First-principles data

V4TaIr5 [P4/mmm] by r²SCAN → crystallographic density Dx 15.81 g/cc, mean nearest-neighbour distance 2.661 Å, unit-cell edge length a 2.774 Å, c 18.37 Å, mean distance d_avg of the 12 nearest atoms from the Ta site 2.804 Å
orthorhombic AgAl4NiPtRh [Pmmm, No. 47] by PBEsol → crystallographic density Dx 8.650 g/cc, mean nearest-neighbour distance 2.577 Å, unit-cell edge length a 2.925 Å, cell length b 5.944 Å, c 6.320 Å, mean distance d_avg of the 8 nearest atoms from the Rh site 2.543 Å
orthorhombic Mo3Nb2Ru3 [Cmmm, No. 65] by r²SCAN → crystallographic density Dx 10.41 g/cc, mean nearest-neighbour distance 2.666 Å, unit-cell edge length a 6.457 Å, cell length b 8.852 Å, c 4.335 Å, d_avg (Mo site to first-shell neighbours) 2.856 Å
monoclinic CaCs2Te4Zn2 [C2/m, No. 12] by r²SCAN → crystallographic density Dx 4.798 g/cc, mean nearest-neighbour distance 2.969 Å, unit-cell edge length a 17.14 Å, cell length b 4.494 Å, c 8.974 Å, interaxial angle β in the conventional cell 108.5 deg
monoclinic Nb2O8TiW [Cm, No. 8] by r²SCAN → crystallographic density Dx 5.885 g/cc, mean nearest-neighbour distance 1.904 Å, unit-cell edge length a 12.76 Å, cell length b 3.893 Å, c 6.655 Å, interaxial angle β in the conventional cell 111.4 deg
rhombohedral Au2PSe [R-3m, No. 166] by r²SCAN → crystallographic density Dx 11.20 g/cc, mean nearest-neighbour distance 2.616 Å, unit-cell edge length a 3.732 Å, c 18.59 Å, mean distance d_avg of the 6 nearest atoms from the P site 2.575 Å
trigonal Al3IrMo3Pt [P3, No. 143], P3 ordering, 58% unlike pairs by r²SCAN → crystallographic density Dx 10.40 g/cc, mean nearest-neighbour distance 2.512 Å, unit-cell edge length a 6.965 Å, c 8.622 Å
rhombohedral Br6InTi [R-3, No. 148] by PBEsol → crystallographic density Dx 4.823 g/cc, mean nearest-neighbour distance 2.548 Å, unit-cell edge length a 6.556 Å, c 17.82 Å, mean distance d_avg of the 2 nearest atoms from the Br site 2.649 Å
tetragonal BaO4PtTl2 [I-4m2, No. 119] by r²SCAN → crystallographic density Dx 9.443 g/cc, mean nearest-neighbour distance 2.255 Å, unit-cell edge length a 6.406 Å, c 6.901 Å, d_avg (Tl site to first-shell neighbours) 2.771 Å
rhombohedral ReS4V [R3m, No. 160] by rev-vdW-DF2 → crystallographic density Dx 6.076 g/cc, mean nearest-neighbour distance 2.373 Å, unit-cell edge length a 3.187 Å, c 34.06 Å, mean distance d_avg of the 6 nearest atoms from the Re site 2.398 Å
Cr3Pt4Cu [P4/mmm] by PBEsol (remark: not the ground state) → crystallographic density Dx 15.76 g/cc, mean nearest-neighbour distance 2.615 Å, unit-cell edge length a 2.655 Å, c 14.95 Å, mean distance d_avg of the 12 nearest atoms from the Cr site 2.644 Å
cubic Ba2IrO6Sc [Fm-3m, No. 225] by PBEsol → crystallographic density Dx 7.593 g/cc, mean nearest-neighbour distance 2.157 Å, unit-cell edge length a 8.101 Å, mean distance d_avg of the 6 nearest atoms from the Sc site 2.085 Å; vs measured: a = 8.145 Å (powder, 295 K, combined synchrotron X-ray and neutron Rietveld refinement)